First-principles data

Q: What does SOGGA11 give for TaFe4Hg (space group F-43m)?
A: The electronic DOS in a window of about ±0.2 eV centered on the Fermi energy is 0.802 states/eV per atom, the spin polarization ratio near the Fermi energy is 5.45 % and the max. atomic spin moment ms is 1.724 μ_B.

Task: estimate the rMS-RPBEl result for Hg2Al3 (space group P-3m1).
Answer: electronic DOS in a window of about ±0.2 eV centered on the Fermi energy 0.352 states/eV per atom

Task: estimate the rev-vdW-DF2 result for Ti3S3Se2Te (space group P3m1) (keeping the Mo3S3Se2Te lattice).
Answer: electronic DOS in a window of about ±0.2 eV centered on the Fermi energy 0.787 states/eV per atom

Q: What does LAK give for MgRuCuZn (space group Pmmm) (+3.6% biaxial strain in the (001) plane)?
A: The electronic DOS in a window of about ±0.2 eV centered on the Fermi energy is 0.455 states/eV per atom and the mean Fermi speed is 4.174 10⁵ m/s.

Q: What does DFT-PBEsol give for LiScTiCoCu2Al3 (space group Pm)?
A: The electronic DOS in a window of about ±0.2 eV centered on the Fermi energy is 0.663 states/eV per atom, the modulus of rigidity (Hill average) is 51.77 GPa, the isotropic Young's modulus in the Voigt–Reuss–Hill (VRH) scheme is 133.4 GPa, the Hill-averaged Poisson ratio is 0.289, the aggregate compressional wave velocity VP is 6.062 km/s and the transverse acoustic velocity vT in polycrystalline form is 3.305 km/s.

Q: What does DFT-PBEsol give for TbCu4Au (space group F-43m)?
A: The electronic DOS in a window of about ±0.2 eV centered on the Fermi energy is 1.597 states/eV per atom, the spin polarization ratio near the Fermi energy is -69.38 % and the max. atomic spin moment ms is 5.825 μ_B.
As measured, TbCu4Au (F-43m) has an ordered moment of 8.9 μB (for Tb, neutron powder diffraction).

Task: estimate the optB88-vdW result for GaB4P4Sb (space group Imm2).
Answer: electronic DOS in a window of about ±0.2 eV centered on the Fermi energy 0.025 states/eV per atom

Task: estimate the DFT-PBEsol result for Ir3RhPt2 (space group P3m1).
Answer: electronic DOS in a window of about ±0.2 eV centered on the Fermi energy 1.557 states/eV per atom

Q: What does DFT (r2SCAN) give for CdSn4Se5 (space group I4/mmm)?
A: The electronic DOS in a window of about ±0.2 eV centered on the Fermi energy is 0.033 states/eV per atom.

Task: estimate the DFT (r2SCAN) result for Li2NbF6 (space group P-31m).
Answer: electronic DOS in a window of about ±0.2 eV centered on the Fermi energy 1.484 states/eV per atom, modulus of rigidity (Hill average) 32.48 GPa, isotropic Young's modulus in the Voigt–Reuss–Hill (VRH) scheme 83.77 GPa, elastic tensor component C11 99.88 GPa, elastic tensor component C12 43.75 GPa and elastic tensor component C13 48.74 GPa

Q: What does TM give for CaLaZn (space group I4mm) (+1.6% strain along [100], no Poisson relaxation)?
A: The electronic DOS in a window of about ±0.2 eV centered on the Fermi energy is 0.974 states/eV per atom and the mean Fermi speed is 2.482 10⁵ m/s.

Q: What does hybrid DFT (HSE06) give for NiCuAl2 (space group Cmme)?
A: The electronic DOS in a window of about ±0.2 eV centered on the Fermi energy is 0.231 states/eV per atom.

Q: What does DFT (LDA) give for CdAuSb (space group P63mc)?
A: The electronic DOS in a window of about ±0.2 eV centered on the Fermi energy is 0.369 states/eV per atom.

Q: What does SG4 give for V3Cr3Ge2 (space group Pmm2)?
A: The electronic DOS in a window of about ±0.2 eV centered on the Fermi energy is 0.484 states/eV per atom.

Q: What does DFT (r2SCAN) give for VGe2 (space group P6222) (-2% biaxial strain in the (0001) plane) (remark: doubtful: the average over energy may be far from the value at the Fermi level itself, and can even change the other way)?
A: The electronic DOS in a window of about ±0.2 eV centered on the Fermi energy is 0.606 states/eV per atom.

Q: What does DFT (LDA) give for Cs2NaNbOCl5 (space group I4mm) (remark: doubtful: the average over energy may be far from the value at the Fermi level itself, and can even change the other way)?
A: The electronic DOS in a window of about ±0.2 eV centered on the Fermi energy is 0.472 states/eV per atom.